First-principles data

Within hybrid DFT (HSE06), monoclinic In2Zn3Te6 (C2) is found to have a computed band gap of 1.57 eV.
Within hybrid DFT (HSE06), monoclinic MgSrLiSiN3 (C2/m) is found to have a computed band gap of 4.15 eV.
Within hybrid DFT (HSE06), rhombohedral Cu3YTe3 (R-3) is found to have a computed band gap of 1.31 eV. Experimentally, Cu3YTe3 (trigonal, P-3) has a band gap of 0.72 eV (thermal gap from conductivity).
monoclinic NdBrF2 (P21/m) was studied in r2SCAN+rVV10 (remark: 4f levels left out), where its computed band gap equals 4.91 eV.
monoclinic Al2GaP3 (Cc) was studied in hybrid DFT (HSE06), where its computed band gap equals 2.27 eV.
Within hybrid DFT (HSE06), Cu3VSe4 (P-43m) is found to have a computed band gap of 1.73 eV.
Al2MgO4 spinel was studied in r2SCAN+rVV10, where its computed band gap equals 6.18 eV.
Within DD-RSH-CAM with spin-orbit coupling, Sr3Al2O6 (R-3m) is found to have a computed band gap of 6.89 eV. Experimentally, Sr3Al2O6 (Pa-3) has a band gap of 6.3 eV.
tetragonal Y2O2Te (I4/mmm) was studied in TASK, where its computed band gap equals 2.15 eV.
Within G0W0 with spin-orbit coupling, orthorhombic CdAsP (I212121) is found to have a computed band gap of 1.19 eV.
Within DFT (r2SCAN), orthorhombic TaTiLaO6 (Pna21) is found to have a computed band gap of 3.45 eV.
In3AlP4 (P-43m) was studied in DD-r2SCANH with spin-orbit coupling, where its computed band gap equals 2.19 eV. In experiments on In3AlP4 (alloy, P63mc), the band gap is 2.05 eV (nanostructure, 300 K, cathodoluminescence).
Within DD-r2SCANH with spin-orbit coupling, orthorhombic AlZnON (Pca21) is found to have a computed band gap of 4.68 eV.
Within r2SCAN+rVV10, CaLa2Se4 (I-42d) is found to have a computed band gap of 2.15 eV.
Ruddlesden-Popper Ru2Ca3O7 was studied in DFT (r2SCAN), where its computed band gap equals 0.00 eV.
Within hybrid DFT (HSE06), orthorhombic BaSbO2Br (Cmcm) is found to have a computed band gap of 3.86 eV.
Within r2SCANh, orthorhombic AlLa3Se6 (Cmc21) is found to have a computed band gap of 2.76 eV.
Within GW (G0W0@r2SCAN), orthorhombic K2Se5 (P212121) (start: r²SCAN) is found to have a computed band gap of 1.88 eV.
trigonal GaLaTeO6 (P-31c) was studied in hybrid DFT (HSE06), where its computed band gap equals 5.28 eV.
Within DFT (r2SCAN), orthorhombic MnCr2Mo3B4 (Amm2) is found to have a computed band gap of 0.00 eV.
Within hybrid DFT (HSE06), rhombohedral BiY5P4 (R-3m) is found to have a computed band gap of 0.00 eV.
tetragonal TiZrPb2O6 (P4mm) was studied in PBE0, where its computed band gap equals 4.14 eV.
cubic Sc2MnO4 (Fd-3m) was studied in hybrid DFT (HSE06), where its computed band gap equals 4.39 eV.
Within DFT (r2SCAN), Zn2SiO4 (R-3) is found to have a computed band gap of 3.49 eV. In the lab, it shows a band gap of 5.4 eV (willemite).
orthorhombic VTiCsF6 (Imma) was studied in r2SCAN+U, where its computed band gap equals 0.65 eV.
Within hybrid DFT (HSE06), natroxalate (Na2C2O4) is found to have a computed band gap of 5.11 eV.
stannite-type SnZnCu2S4 was studied in DD-RSH-CAM with spin-orbit coupling, where its computed band gap equals 1.55 eV.
Within hybrid DFT (HSE06), orthorhombic SnCdO3 (Pnma) is found to have a computed band gap of 2.57 eV. Experiment gives SnCdO3 (Pnma) a band gap of 3.0 eV (powder).
triclinic TiHfO4 (P-1) was studied in hybrid DFT (HSE06), where its computed band gap equals 4.96 eV. Experimentally, TiHfO4 (orthorhombic, Pbcn) has an optical gap of 3.42 eV (nanostructure, nanocrystalline sputtered film, allowed indirect transition, optical transmission).
Within DD-RSH-CAM with spin-orbit coupling, chalcopyrite GaAgSe2 is found to have a computed band gap of 1.81 eV. Experiment gives it a band gap of 1.7 eV (optical absorption edge).
orthorhombic FeSrSbO5 (Pbam) was studied in hybrid DFT (HSE06), where its computed band gap equals 3.03 eV.
cubic CoAsS (P213) was studied in hybrid DFT (HSE06), where its computed band gap equals 1.76 eV. When CoAsS (cobaltite, Pca21) is measured, the band gap is 0.75 eV (298 K).